compound, symmetry, system, experiment, method, remark, result
rhombohedral Mg₂HgI₄, R3̄m, -, -, DD-r²SCANH, -, "calculated direct gap Eg,dir 4.664 eV"
Ag2CdSiSe4, I-42m, +1% uniaxial strain along [001], -, B3LYP+SOC, -, "calculated direct gap Eg,dir 1.485 eV; E(ε) − E(0) 0.288 meV per atom; tension-positive uniaxial stress 0.337 GPa"
monoclinic MgCu₂SiSeTe₃, Cm, -, -, HSE06, -, "calculated direct gap Eg,dir 1.652 eV; harmonic average of the effective mass of holes over crystal directions 0.333 m_0"
ZrSiO4, I41/a, on the lattice of ZrGeO4, -, LDA, -, "calculated direct gap Eg,dir 3.839 eV"
rhombohedral InSbGeTe₄, R3m, -, -, LDA (VWN), doubtful: the gap is so narrow that the bands may be crossed or inverted, "calculated direct gap Eg,dir 0.706 eV"
trigonal ordered In₀.₂₅Al₀.₇₅P₀.₇₅Sb₀.₂₅, P3m1, same cell size and shape as InAl₃P₃As, -, r²SCAN+D3(BJ), -, "calculated direct gap Eg,dir 0.887 eV"
CuAlS2, P-4m2, at 3 GPa, CuAlS2 (I-42d) at ambient pressure: band gap 3.46 eV, MS-B86bl, -, "calculated direct gap Eg,dir 2.003 eV"
rock salt BaO, -, +2.4% [001] uniaxial strain, "unstrained BaO (NaCl type, Fm-3m): smallest direct gap 3.98 eV (single crystal, 2 K, direct gap at X point)", DSH, -, "calculated direct gap Eg,dir 4.575 eV"
orthorhombic SiS₂, -, -0.75% [010] uniaxial strain, -, DD-PBE0, -, "calculated direct gap Eg,dir 4.881 eV"
CdGa2SnO6, P-3m1, -, -, M06-HF, -, "calculated direct gap Eg,dir 7.997 eV"
hexagonal WSe₂, P6₃mc, -, "WSe2 (P63/mmc): smallest direct gap 1.69 eV (0 K, reflectance of the A exciton)", rVV10, -, "calculated direct gap Eg,dir 1.448 eV"
tetragonal RbMg₄P₂As, P4/mmm, "uniaxial [100] strain of +3.6%, laterally clamped", -, HSE06, -, "calculated direct gap Eg,dir 2.057 eV; E(ε) − E(0) 8.750 meV per atom; tension-positive uniaxial stress 3.016 GPa"
monoclinic Ir₂SbAsSe₂, P2₁, -0.75% [001] uniaxial strain, -, HSE06, -, "calculated direct gap Eg,dir 2.119 eV"
PbTi2SnO6, Amm2, +3.6% biaxial strain in the (001) plane, -, PBEsol, -, "calculated direct gap Eg,dir 0.976 eV"
trigonal CsScSe₂, P3̄m1, -, -, PBEsol, -, "calculated direct gap Eg,dir 1.447 eV"
CsSbTe2, R3m, -, -, evGW@r²SCAN, -, "calculated direct gap Eg,dir 1.909 eV"
tetragonal ordered AlAs₀.₅Sb₀.₅, P4̄m2, "uniaxial [110] strain of -1.5%, laterally clamped", -, DD-PBE0, -, "calculated direct gap Eg,dir 1.120 eV"
Cd3PbSeTe3, R3m, -, -, r²SCAN0, -, "calculated direct gap Eg,dir 2.426 eV"
tetragonal Na₂N₃I, P4/mbm, -, -, HSE06, -, "calculated direct gap Eg,dir 4.342 eV"
trigonal GaAl₂BP₄, P3m1, -, -, revTPSS, -, "calculated direct gap Eg,dir 0.886 eV"
3R-WS2, R3m, -1.2% uniaxial strain along [1-100], "unstrained WS2 (3R, R3m): smallest direct gap 2.06 eV (77 K, A exciton transition energy, exciton binding not added)", rev-vdW-DF2, -, "calculated direct gap Eg,dir 1.927 eV"
orthorhombic ordered Cs₀.₅Rb₀.₅Na₀.₂₅Li₀.₇₅S, Fmm2, -, -, HSE06, -, "calculated direct gap Eg,dir 3.728 eV"
InGa5Sb6, P3m1, -, -, TASK, -, "calculated direct gap Eg,dir 0.373 eV"
InGa5Al2P8, R3m, -, -, r2SCAN, -, "calculated direct gap Eg,dir 1.561 eV"